DFT results

r²SCAN predicts that WMoCo6 [P-6m2] (+1.6% biaxial strain in the (11-20) plane) has a total magnetic moment per atom of 0.5 μ_B/atom.

EAM (force field) predicts that Ni2PdCo [Pmm2, #25] has a G_Hill of 53.24 GPa, a Young's modulus (Voigt–Reuss–Hill average) of 143.2 GPa, a Poisson's ratio (Voigt–Reuss–Hill average) of 0.345, a vL (polycrystal) of 4.829 km s⁻¹, an isotropic aggregate VS of 2.348 km s⁻¹ and a θD^el of 341.6 K.

optB88-vdW gives a 2D form of Ti3S5Se (keeping the Hf3S5Se lattice) a computed lowest direct bandgap of 0.423 eV.

PBE+D3(BJ) predicts that GaIn4P5 [Imm2, #44] (under uniaxial strain of +3% in the [001] direction) has a computed lowest direct bandgap of 0.646 eV. Experiment gives unstrained Ga0.2In0.8P (alloy, F-43m) a band gap of 1.54 eV (single crystal, 300 K, direct, absorption).

r²SCAN predicts that Ni2Co3Fe5 [Cmmm, #65] ((001) in-plane biaxial strain of +2%) has a density of states within about 0.2 eV of the Fermi energy of 0.767 states/eV per atom, a spin polarisation near the Fermi level of -69.02 % and a largest on-site spin moment of 2.892 μB.

HSE06@PBE predicts that CuAu-ordered AlGaN2 ((001) biaxial strain, ε∥ = +2%, ε⊥ = 0) has a computed E_gap of 3.6 eV.

MACE-MPA-0 (machine-learned potential) predicts that PdMoGe [P4/nmm, #129] has an elastic stiffness c11 of 138.6 GPa, an elastic stiffness c12 of 143.2 GPa, an elastic stiffness c13 of 86.62 GPa, an elastic stiffness c33 of 254.1 GPa and an elastic stiffness c44 of 9.58 GPa.

GGA-PBE predicts that Tl6TeO6 [R-3] has a mean atomic volume of 24 Å³ per atom.

GGA-PBEsol predicts that calcium carbide-II (remark: without LO-TO splitting) has a highest-frequency Γ mode without LO–TO splitting of 1892 cm-1. In experiments on CaC2 (C2/c), the highest zone-centre phonon is 1874 cm⁻¹ (powder, Raman).

LDA predicts that a 2D form of CoC2N2S2 (under an in-plane biaxial strain of +2%) has a largest on-site spin moment of 0.722 μB, a strain-induced change in total energy of 5.338 meV/atom and a mean in-plane stress (σxx + σyy)/2 (negative in compression) of 1.768 N/m.

SevenNet-l3i5 (machine-learned potential) predicts that TiNiGe2 [Pmn21] (-2.25% biaxial strain in the (001) plane) (remark: doubtful: it relaxed to a cell whose proportions differ from the given one's by over 8%) has a strain-induced change in total energy of 8.877 meV/atom and an average in-plane stress (σxx + σyy)/2 (tensile > 0) of -4.083 GPa.

LDA predicts that AlScGaN3 [Imm2, #44] has a mean atomic volume of 9 Å³ per atom.

GGA-PBEsol predicts that tungsten trioxide (WO3) [Pm-3m, #221] ((111) in-plane biaxial strain of +1.6%) has a mean atomic volume of 14 Å³ per atom. In the lab, unstrained WO3 (P21/c) shows a volume of 13.24 Å³/atom (diffraction).

MACE-MPA-0 (machine-learned potential) predicts that Ta2ZrCaO8 [C2, #5] ((100) in-plane biaxial strain of -1%) has a strain-induced change in total energy of 2.428 meV/atom and an average in-plane stress (σxx + σyy)/2 (tensile > 0) of -3.266 GPa.

MACE-MPA-0 (machine-learned potential) gives Rh4CdZnO8 [F-43m, #216] a bulk modulus of 162 GPa.

HSE predicts that CrPb2O5 [C2/m] (+1.6% uniaxial strain along [100]) has a computed lowest direct bandgap of 3.036 eV.

r²SCAN gives SnCd4SiO8 [F-43m, #216] a formation energy per atom of -1.7 eV atom⁻¹.

PBE+D3(BJ) gives In4TeSe2S [P3m1, #156] a mean atomic volume of 30 Å³ per atom.

HSE06@PBE predicts that Zn2MgS3 [Cc, #9] (+5.4% [001]/[010] shear strain) has a computed E_gap of 3.7 eV.

r²SCAN+D3(BJ) gives fcc indium (remark: doubtful: the k-mesh, or the interpolation on it, may be too coarse) a density of states within about 0.2 eV of the Fermi energy of 0.404 states/eV per atom and a ⟨vF⟩ of 15.94 10⁵ m/s.

GGA-PBEsol predicts that Ge7Si5 [P3m1, #156] ((10-10) in-plane biaxial strain of -3%) has a mean atomic volume of 21 Å³ per atom.

AM05 predicts that zinc-blende boron phosphide has a mean atomic volume of 12 Å³ per atom. Experiment gives it a volume of 11.68 Å³/atom (diffraction).

r²SCAN predicts that α-beryllium oxide ((0001) in-plane biaxial strain of +0.5%) has a mean atomic volume of 7 Å³ per atom. Measurements on unstrained BeO (P63mc) find a volume of 6.90 Å³/atom (diffraction).

r²SCAN+rVV10 gives orthorhombic zinc silicon nitride [Pna21, #33] (under uniaxial strain of +1.5% in the [100] direction) a hole effective mass (harmonic mean over directions) of 1.136 m₀.